DFT results

We ran vdW-DF-cx on Be₃Al₂Si₆O₁₈ (No. 192) and found that its volume is 11.9 Å³/atom. Experimentally, it has a volume of 11.63 Å³/atom (diffraction).
We ran B3LYP on Cs₂HgSn₃Se₈ (No. 19) (geometry optimized at the r²SCAN+rVV10 level) (remark: it relaxed far from the starting structure) and found that its computed least direct gap is 2.16 eV. Measurements on Cs2HgSn3Se8 (P212121) find a band gap of 1.96 eV (orthorhombic).
We ran PBEsol on cubic SrF₂ and found that its energy of formation is -3.96 eV/atom. As measured, it has a formation enthalpy of -1216.3 kJ/mol (298 K).
When carobbiite (KF) (with r2SCAN cell and atomic positions) is calculated with r²SCAN with independent particles and r²SCAN's gap, the electronic permittivity is 2.02. When KF (Fm-3m) is measured, the electronic permittivity is 1.85.
When CeRu4Sb12 (Im-3) is calculated with HSE06+D3, the computed band gap is 0.00 eV. Experiment gives CeRu4Sb12 (Im-3) an optical gap of 0.05 eV (filled skutterudite, zero gap from resistivity, optical).
We ran HSE06+D3 on HgCl (I4/mmm) (remark: the highest polar mode's) and found that its TO phonon at Γ is 237 cm⁻¹.
We ran revPBE on wurtzite CdS (No. 186) (remark: the highest polar mode's) and found that its TO phonon at Γ is 209 cm⁻¹. Experimentally, it has a zone-centre TO phonon of 235 cm⁻¹ (wurtzite, single crystal, E1).
We ran MS2 on TlCl (No. 221) and found that its isotropic shear modulus is 11.2 GPa, its isotropic Young's modulus is 29.7 GPa, its isotropic Poisson's ratio is 0.327, its elastic constant C11 is 46.2 GPa, its elastic constant C12 is 19.7 GPa and its elastic constant C13 is 19.7 GPa. Experiment gives TlCl (Pm-3m) a shear modulus of 9.43 GPa (CsCl type, 298 K, Hill average from single-crystal constants, ultrasonic pulse), a Young's modulus of 24 GPa, a Poisson's ratio of 0.33 (CsCl type, 300 K, Hill average from single-crystal constants, ultrasonic pulse), a C11 of 40.1 GPa (single crystal) and a C12 of 15.5 GPa (cubic, single crystal, 298 K).
We ran HSE06+D3 on CaPtO3 (Cmcm) and found that its isotropic shear modulus is 89.4 GPa, its isotropic Young's modulus is 231 GPa, its isotropic Poisson's ratio is 0.292, its elastic constant C11 is 415 GPa, its elastic constant C12 is 110 GPa and its elastic constant C13 is 75.1 GPa.
When full-Heusler Ru₂VGe is calculated with HSE06, the energy of formation is -0.70 eV/atom.
We ran HSE06 on perovskite KCoF₃ (No. 221) (r2SCAN+U relaxed structure) (remark: on the structure from r²SCAN+U, of the electrons alone, at long wavelengths) and found that its refractive index is 1.50 and its birefringence is 0.000. Measurements on it find a refractive index of 1.468 (powder, at 589 nm, grain immersion).
We ran AM05 on CsPbI₂Br (No. 62) and found that its volume is 45.8 Å³/atom. When CsPbI2Br (P21/m) is measured, the volume is 48.16 Å³/atom (295 K, diffraction).